Cd5Pb3S7Te [Cm] was studied in DFT-PBEsol, where its calculated bandgap equals 1.59 eV.
stannite Cu2ZnSiTe4 [I-42m] (+3% biaxial strain in the (110) plane) was studied in DFT-PBEsol, where its cell volume per atom equals 27.0 A^3/atom.
Within DFT-r2SCAN, monoclinic titanium vanadium oxide Ti3VO8 [Pm] is found to have a largest local magnetic moment (spin contribution) of 0.942 μ_B.
MnPbSb2O8 [Cmmm] (on the lattice of MnSnSb2O8) was studied in DFT-r2SCAN, where its nearest-neighbor distance averaged over all atoms equals 1.992 Å and its average of the 6 shortest interatomic distances from the Pb site equals 2.144 Å.
La2HfO2 [I4/mmm] was studied in AM05, where its cell volume per atom equals 23.9 A^3/atom.
Within vdW-DF2, tetragonal intermetallic Nb4W5 [I4/mmm] is found to have a density of states N(E) averaged over approximately E_F ± 0.2 eV of 0.572 states/eV per atom.
Within SevenNet-l3i5 (machine-learned potential), rhombohedral intermetallic PtCo3Ga4 [R3] is found to have a ΔE_f of -0.36 eV per atom.
Within r2SCAN+rVV10, rhombohedral lanthanum selenide La3Se4 [R-3m] is found to have a C33 of 37.47 GPa, a C44 of 7.10 GPa and a Poisson's ratio (Hill) of 0.321.
Within r2SCAN+D3(BJ), dimorphite (As4S3) (at 2 gigapascals) is found to have a conduction-band effective mass of 0.91 m_e.
Within DFT (LDA), monoclinic Mn2CoS2O4 [Cm] (uniaxially strained by -1.6% along [010]) is found to have a density of states N(E) averaged over approximately E_F ± 0.2 eV of 0.415 states/eV per atom, a spin polarization near the Fermi level of 65.95 % and a largest local magnetic moment (spin contribution) of 2.629 μ_B.
rock-salt RbF [Fm-3m] (-1% uniaxial strain along [001]) was studied in DFT-PBEsol (remark: doubtful), where its harmonic average of the effective mass of holes over crystal directions equals 2.571 m_e.
cubic cesium thallium aluminum chloride Cs2TlAlCl6 [Fm-3m] ((111) biaxial strain, ε = -1.5%) was studied in DFT-r2SCAN (remark: doubtful), where its conduction-band effective mass equals 0.43 m_e.
orthorhombic ordered ZnSe0.5Te0.5 [Pmmn] was studied in OFR2, where its cell volume per atom equals 20.5 A^3/atom.
monoclinic barium tin telluride Ba2SnTe3 [C2/c] ((001) biaxial strain, ε = +0.75%) was studied in DFT-HSE06, where its largest Ba–ligand distance in the first coordination shell equals 3.526 Å and its ε_zz (z normal to the (001) plane) equals -0.469 %.
Within r2SCAN+D3(BJ), orthorhombic C2N2S [Pbca] ((100) biaxial strain, ε = +2%) is found to have a strain-induced change in total energy of 0.871 meV atom⁻¹ and an average in-plane normal stress (+ tensile, − compressive) of 0.405 GPa.
Within rVV10, monoclinic C4H3BrN2 [P2_1/c] is found to have a conduction-band effective mass of 4.16 m_e.
monoclinic Sb2Ga2S5Se [C2] was studied in DFT-r2SCAN (remark: doubtful), where its lattice constant a equals 11.07 Å.
rhombohedral CsKO8BrCl [R3m] was studied in DFT-PBEsol, where its median photon energy of the optical transitions equals 10.58 eV.
rhombohedral lead cadmium telluride PbCd6Te7 [R3m] was studied in DFT-HSE06, where its calculated bandgap equals 1.58 eV.
rhombohedral tantalum sulfide TaS2 [R3m] (at 6 gigapascals) was studied in LDA (VWN), where its density of states N(E) averaged over approximately E_F ± 0.2 eV equals 0.750 states/eV per atom and its average electron speed at the Fermi level equals 2.939 10⁵ m/s.
Within DFT-PBEsol, orthorhombic ordered Be2Hf0.25Ti0.75 [Fmmm] (with the lattice vectors of Be8HfZr3) is found to have a density of states N(E) averaged over approximately E_F ± 0.4 eV of 0.698 states/eV per atom.
monoclinic indium tantalum niobium oxide In2TaNbO8 [P2] ((010) biaxial strain, ε = -1.2%) was studied in DFT-PBEsol, where its largest Ta–ligand distance in the first coordination shell equals 2.117 Å and its ε_zz (z normal to the (010) plane) equals 1.304 %.
Within MACE-MPA-0 (machine-learned potential), ZrPdGe2 [P4/nmm] is found to have a G_VRH of 72.67 GPa, a Young's modulus (Voigt–Reuss–Hill average) of 182.3 GPa, a C11 of 210.2 GPa, a C12 of 115.4 GPa, a C13 of 84.63 GPa and a C33 of 150.6 GPa.
monoclinic intermetallic CoNi2Rh3Al6 [Pm] was studied in r2SCAN+rVV10, where its calculated bandgap equals 0.00 eV.
Within DFT-HSE06, monoclinic ZnSb2O6 [C2/m] (at 20 gigapascals) is found to have a conduction-band effective mass of 0.29 m_e.
8H-SiC [P6_3mc] ((11-20) biaxial strain, ε = -0.8%) was studied in WC, where its harmonic average of the effective mass of holes over crystal directions equals 0.602 m_e. Experimentally, SiC (6H, P63mc) has a hole mass of 1 m_e (p-type, Hall measurements).
Within SCAN, cubic CdIn3Ir4Rh4Al4 [P-43m] is found to have a density of states N(E) averaged over approximately E_F ± 0.4 eV of 0.327 states/eV per atom.
Within rVV10, MnGa4 [Im-3m] (+1.5% shear strain between [110] and [001]) (remark: not the ground state) is found to have a density of states N(E) averaged over approximately E_F ± 0.2 eV of 0.420 states/eV per atom, a spin polarization near the Fermi level of 49.15 %, a largest local magnetic moment (spin contribution) of 0.669 μ_B, a strain-induced change in total energy of 0.783 meV atom⁻¹ and a shear stress τ of 0.932 GPa. In the lab, unstrained MnGa4 (cubic PtHg4 type, Im-3m) shows an ordered moment of 0.8 μB (for Mn, 1.5 K, neutron powder diffraction).
Within PET-OMat-S (machine-learned potential), Sr3CdSb2O9 [P-3m1] is found to have a lowest zone-center optical phonon frequency (negative if imaginary) of -161.5 cm⁻¹.
NbPt4Se8Te2 [P3m1] (+0.8% biaxial strain in the (0001) plane) was studied in r2SCAN+D3(BJ), where its cell volume per atom equals 22.4 A^3/atom.
cubic rubidium chromium telluride Rb3CrTe4 [I-43m] ((001) biaxial strain, ε = -1%) was studied in MACE-MPA-0 (machine-learned potential), where its cell volume per atom equals 43.3 A^3/atom.
Within DFT-HSE06, trigonal BaFeSbO6 [P312] is found to have a largest local magnetic moment (spin contribution) of 2.860 μ_B and a median photon energy of the optical transitions of 6.253 eV.